First-principles data

compound, symmetry, case, functional, result, lab value
Sn3PtSe8, C2/m, (001)-plane biaxial strain: +1%, rev-vdW-DF2, hole effective mass m_h* harmonically averaged over directions 0.301 m_e; elastic strain energy 1.122 meV per atom; average in-plane stress (tensile positive) 0.732 GPa, -
δ-tungsten mononitride, -, under uniaxial strain of -0.75% in the [11-20] direction, GGA-PBE, cell volume per atom 10.3 Å^3/atom, unstrained WN (P-6m2): volume = 10.23 Å³/atom (diffraction)
C14 Laves phase TiFe2, -, (0001)-plane biaxial strain: -3%, GGA-PBEsol, magnetization M 0.31 μB per atom, -
Cd3BiPAs2, P-6m2, -, MACE-MPA-0 (machine-learned potential), elastic tensor component C44 1.98 GPa; Poisson's ratio (Hill) 0.420, -
WZ gallium(III) arsenide, -, under uniaxial strain of +1.2% in the [11-20] direction, GGA-PBE, a 4.067 Å; unit cell dimension c 6.687 Å; calculated density 4.975 g cm⁻³; ⟨d_NN⟩ 2.495 Å; shortest Ga–neighbor distance in the first coordination shell 2.495 Å; d_max from Ga to its first coordination shell 2.507 Å, "unstrained GaAs (P63mc): a = 3.989, c = 6.564 Å (powder); unstrained GaAs (cubic, F-43m): density = 5307 kg/m³ (single crystal)"
WMoS4, P-6m2, -, TPSS, theoretical smallest direct gap 1.558 eV, "WMoS4 (alloy, P63/mmc): smallest direct gap = 1.92 eV (80 K, reflectance)"
ordered Hf0.2Ti0.8N, I4/m, under uniaxial strain of +3% in the [001] direction, GFN1-xTB (tight binding), elastic strain energy 8.017 meV per atom; uniaxial stress (tension positive) 8.097 GPa, -
GaSBr, Pmmn, -, GGA-PBE, theoretical smallest direct gap 1.486 eV, -
AlHf2VO8, I-4, -, GGA-PBEsol, hole effective mass m_h* harmonically averaged over directions 2.813 m_e, -
Co3PtPdNi, Pmm2, -, EAM (force field), Hill shear modulus 57.47 GPa; Young's modulus (Voigt–Reuss–Hill average) 156.7 GPa; Poisson's ratio (Hill) 0.363; aggregate compressional wave velocity V_P 4.713 km/s; polycrystalline transverse sound velocity 2.183 km/s; Debye temperature derived from elastic moduli 316.9 K, -
ScVSi2, Pmma, external pressure of 7.5 GPa, GGA-PBE, electronic density of states near the Fermi level (within about 0.2 eV) 0.883 states/eV per atom, -
InAlO3, R3m, "-3% (11-20) biaxial strain, out-of-plane dimension fixed", AM05, average electron effective mass 0.29 m_e, -
BiSbTe3, -, "2D sheet, +1.5% in-plane biaxial strain", LDA, lowest Γ-point phonon frequency excluding acoustic modes (imaginary reported as negative) 42.65 cm-1, -
ε-TiH2, I4/mmm, +1% biaxial strain in the (110) plane, r²SCAN, cell volume per atom 7.1 Å^3/atom, unstrained TiH2 (I4/mmm): volume = 7.25 Å³/atom (diffraction)
ordered Cd0.75Zn0.25Te0.5Se0.5, Pm, (001)-plane biaxial strain: -0.75%, Stillinger-Weber (force field), elastic strain energy 0.988 meV per atom; average in-plane stress (tensile positive) -0.712 GPa, -
MnTiO3 (manganese(II) titanate), R3c, external pressure of 2 GPa, PBE+U, maximum local spin moment 4.088 Bohr magnetons, "MnTiO3 (R3c) at ambient pressure: ordered moment = 3.9 μB (for Mn, 2 K, neutron diffraction)"